Calculated properties

YZnAsO (R-3m), (11-20) surface, 5.9 Å film; HISS; computed minimum vertical band gap 2.047 eV; vs measured: bulk YZnAsO (P4/nmm): band gap = 1.9 eV (optical)